Calculated properties

RPBE run on rutile IrO₂ finished: cell length a = 4.566 angstrom, lattice parameter c = 3.192 angstrom; vs experimental value: a = 4.5, c = 3.15 Å (C4 (rutile) type)
r2SCAN0 run on Tl₂SnS₃ (#12) finished: cell length a = 23.682 angstrom, b-axis lattice constant = 3.849 angstrom, lattice parameter c = 7.451 angstrom, β = 91.90 degrees
LAK run on alunite (KAl₃(SO₄)₂(OH)₆) finished: cell length a = 6.997 angstrom, lattice parameter c = 17.224 angstrom; vs experimental value: a = 6.982, c = 17.32 Å (alunite)
r2SCAN+rVV10 run on Cs₂CdGe₃S₈ (#19) finished: cell length a = 7.422 angstrom, b-axis lattice constant = 12.317 angstrom, lattice parameter c = 17.122 angstrom; vs experimental value: a = 7.419, b = 12.51, c = 17.084 Å (293 K, diffraction, on the paper's own axes)
r2SCAN+D3 run on alpha-As₂Te₃ finished: cell length a = 14.595 angstrom, b-axis lattice constant = 4.018 angstrom, lattice parameter c = 9.989 angstrom, β = 94.86 degrees; vs experimental value: a = 14.4 Å (300 K, on the paper's own axes)
RPBE run on Ga2Sn2S5 (Pna21) finished: cell length a = 13.061 angstrom, b-axis lattice constant = 6.601 angstrom, lattice parameter c = 11.295 angstrom; vs experimental value: a = 12.41, b = 6.22, c = 10.88 Å (diffraction, on the paper's own axes)
HSE run on HgF2 (Fm-3m) finished: cell length a = 5.566 angstrom; vs experimental value: a = 5.54 Å (fluorite type)
optB88-vdW run on brucite (Mg(OH)₂) finished: cell length a = 3.164 angstrom, lattice parameter c = 4.699 angstrom; vs experimental value: a = 3.147, c = 4.769 Å (brucite)